DFT results

* gamma-copper molybdate (space group P1̄, no. 2), Fe on the Cu site (FeCu) (site 1 of 3), 1 in 6: DFT-HSE06 (remark: doubtful) maximum local spin moment 3.751 Bohr magnetons
* pseudobrookite-type aluminum titanate, W on the Ti site (WTi), 1 in 6: DFT-HSE06 calculated largest E_g near the Fermi energy 3.280 eV, calculated energy gap between occupied and unoccupied states 1.431 eV, net spin magnetization integrated over the cell 2 Bohr magnetons
* SnHgTlKTe₄ (space group I222, no. 23): DFT-PBEsol (remark: doubtful) average electronic part of the relative permittivity 14.78, zero-frequency electronic refractive index (directional average) 3.845
* CrPtPdNi (space group F222): TM density of states N(E) averaged over approximately E_F ± 0.4 eV 1.016 states/eV per atom, maximum local spin moment 2.573 Bohr magnetons
* Bi₂Rh₃S₂ (space group I2₁3, no. 199): DFT-PBEsol density of states N(E) averaged over approximately E_F ± 0.4 eV 0.502 states/eV per atom
* TaHfScO₆(100) slab (space group P4₂nm, no. 102), 9.6 Å film: r²SCAN+D3(BJ)-ATM surface formation energy 1.50 J m-2
* YbNi(010) slab (space group Pnma, no. 62), 7.8 Å film: DFT-PBEsol vacuum work function 3.25 eV
* Al₅InAs₆ (space group C2, no. 5), neutral As-on-In antisite defect (AsIn), 48-atom cell: DFT-HSE06 calculated largest E_g near the Fermi energy 0.974 eV, calculated energy gap between occupied and unoccupied states 0.974 eV
* Zr3Co2Sn3 (space group P-62m): PBEsol+DMFT maximum dynamically screened moment of a d shell in the paramagnetic state 0.283 Bohr magnetons, max. instantaneous d moment 1.460 Bohr magnetons, m*/m_band 1.280
* LaFI2 (space group P63/mmc), sheet, 1 layer: TPSS ionisation energy 6.53 eV
* Pt₅S₃Se₅Te₂ (space group P3m1, no. 156), Bi on the Se site (BiSe) (site 5 of 5), 20% Bi: rVV10 density of states N(E) averaged over approximately E_F ± 0.4 eV 0.345 states/eV per atom
* Cu₆Pt₅ (space group P1, no. 1), neutral Cu-on-Pt antisite defect (CuPt) (site 4 of 5), 33-atom cell, Pt-rich: DFT-PBEsol ΔE_f 0.25 eV
* H₂V₂O₅ (space group C2/m, no. 12): PBEsol+SOC calculated electronic band gap 0.00 eV; vs experimental value: H2V2O5 (C2/m): optical gap = 1.2 eV (nanostructure, absorption onset from reflectance)
* Nb4W2C5 (space group C2), P substituting for C (site 4 of 5), 1 in 15: DFT-HSE06 density of states N(E) averaged over approximately E_F ± 0.4 eV 0.356 states/eV per atom
* Ru₃V, film with its surfaces parallel to the (111) planes, about 9 Å thick, with Zn for the outermost Ru: DFT-PBEsol ⟨d_NN⟩ 2.496 angstrom, thickness between the outermost atoms 6.664 angstrom, substituent–host nearest-neighbor distance in the film 2.697 angstrom
* LaTl5S4 (space group C2/m), (110) surface, 8.1 Å film: HISS calculated minimum direct energy gap 2.201 eV